Calculated properties

At the SevenNet-0 (machine-learned potential) level, monoclinic Sc3Au2Zn2Ge2 (Cm, no. 8) shows a cell volume per atom of 18.2 A^3/atom.
According to HSE06, Ta3SnGe5 (C2) has a computed energy gap of 0.00 eV.
At the r²SCAN level, WNi3 (P63/mmc) shows a cell volume per atom of 11.7 A^3/atom.
According to PBEsol, triclinic Zn2HgSe3 (P1, no. 1) has a harmonic mean of the directional hole effective masses of 0.471 m_e.
At the B3PW91 level, triclinic Pb4H6Cl10Si4 (P-1, no. 2) (-3.6% uniaxial strain along [100]) shows a computed energy gap of 3.30 eV.
At the PET-OMat-S (machine-learned potential) level, monoclinic Ca8Ni3Pb (Pm, no. 6) shows a softest optical mode frequency at q = 0 (negative if unstable) of 21.45 cm-1.
According to r²SCAN, monoclinic Ta2SnO6 (C2/m, no. 12) (-2.4% biaxial strain in the (001) plane) has a lattice constant a of 9.776 angstrom, a cell parameter along the b axis of 3.760 angstrom, a lattice constant c of 7.557 angstrom, a ρ of 7.503 g/cm3, a mean distance to the closest neighbouring atom of 1.941 angstrom and a shortest Sn–neighbor distance in the first coordination shell of 2.481 angstrom.
At the r2SCAN+D4 level, Bi4S3Te3 (Cm) (+3% biaxial strain in the (0001) plane) shows a harmonic mean of the directional hole effective masses of 1.724 m_e.
At the r²SCAN level, cubic Cs2PoI6 (Fm-3m, no. 225) (+4.5% biaxial strain in the (110) plane, other dimensions held) shows an E_strained − E_unstrained of 11.72 meV atom⁻¹ and a mean biaxial stress (tension positive) of 0.737 GPa.
At the DD-r2SCANH level, Bi2Si2O7 (C2/m) (+1% biaxial strain in the (001) plane, other dimensions held) shows a computed minimum direct band gap of 4.310 eV.
According to HSE06, hexagonal SrNiPdSi (P-6m2, no. 187) has a density of electronic states g(E) within roughly 0.2 eV on either side of the Fermi level of 0.451 states/eV per atom.
According to r2SCAN+D3(BJ), triclinic C8H7ClO2Ru (P-1, no. 2) (+2% biaxial strain in the (001) plane) has a cell volume per atom of 11.9 A^3/atom.
At the LDA level, body-centered tetragonal indium shows a cell volume per atom of 24.5 A^3/atom. In experiments on it, the volume is 26.14 Å³/atom (diffraction).
At the PBEsol+DMFT level, orthorhombic VFeCoAg (Pmmm, no. 47) shows a largest local d moment surviving at long times in the paramagnet of 0.977 μB, a largest instantaneous d-electron local moment of 2.040 μB and a m*/m_band of 2.133.
At the r²SCAN level, orthorhombic RuCrAs2 (Pmc21, no. 26) (on the lattice of RuCrP2) shows a density of electronic states g(E) within roughly 0.2 eV on either side of the Fermi level of 0.795 states/eV per atom.
According to PBEsol, tetragonal MnNi6Ga (P4/mmm, no. 123) (-2.4% uniaxial strain along [001]) has a cell volume per atom of 10.8 A^3/atom.
At the MACE-MPA-0 (machine-learned potential) level, rhombohedral KBa2O6Br (R-3, no. 148) (remark: doubtful) shows a K0 of 72 GPa.
At the HISS level, tetragonal Ti4MnPd3 (P4/mmm, no. 123) shows a density of electronic states g(E) within roughly 0.2 eV on either side of the Fermi level of 0.557 states/eV per atom.
At the HSE06 level, tetragonal AgPbSeF (P4/nmm, no. 129) (+2% biaxial strain in the (001) plane, other dimensions held) shows a computed energy gap of 1.89 eV.
According to r²SCAN, ScCu2Zn (Fm-3m) has a K0 of 111 GPa.
At the r²SCAN level, FeNi5Al2 (I4/mmm) shows a ρ of 7.459 g/cm3, a mean distance to the closest neighbouring atom of 2.490 angstrom, a lattice constant a of 5.131 angstrom, a lattice constant c of 6.820 angstrom and a Fe-site bond length averaged over the 12 nearest neighbours of 2.515 angstrom.
According to MACE-MPA-0 (machine-learned potential), trigonal Ir4Cu5Al3 (P3m1, no. 156) has a heat of formation of -0.24 eV/atom.
At the PBEsol level, trigonal BiGaSO6 (P312, no. 149) (remark: without LO-TO splitting) shows a highest-frequency Γ mode without LO–TO splitting of 730 cm-1.
At the mBEEF level, orthorhombic CoPdB2 (Pmc21, no. 26) shows a density of electronic states g(E) within roughly 0.2 eV on either side of the Fermi level of 0.524 states/eV per atom.
At the mBEEF level, hexagonal cesium nickel bromide (P63/mmc, no. 194) (remark: doubtful: it includes the strain energy of another functional's geometry) shows a heat of formation of -1.34 eV/atom.
At the PBEsol level, orthorhombic MnFe2Pb3 (Cmmm, no. 65) shows a density of electronic states g(E) within roughly 0.2 eV on either side of the Fermi level of 0.806 states/eV per atom, a spin polarisation of the electronic states near the Fermi level of -43.63 % and a largest atomic spin magnetic moment of 3.297 μB.
According to vdW-DF2, hexagonal Sr2AuZn2Sb3 (P63/mmc, no. 194) (at 0.5 GPa) has a cell volume per atom of 31.0 A^3/atom.
According to HSE06, rhombohedral CaLa2PbO6 (R-3, no. 148) has a computed energy gap of 4.22 eV.
According to r2SCANh, tetragonal strontium peroxide (I4/mmm, no. 139) (+2% uniaxial strain along [100], other dimensions held) has a computed minimum direct band gap of 4.222 eV.
At the r²SCAN level, orthorhombic Cs3NaS4 (Immm, no. 71) shows a heat of formation of -1.07 eV/atom.
According to PBEsol, tetragonal Ti3MoAl2 (P4/mmm, no. 123) (at 6 GPa) has a cell volume per atom of 15.1 A^3/atom.
According to N12, ZnTi2Te4 (C2/m) has a heat of formation of -0.55 eV/atom.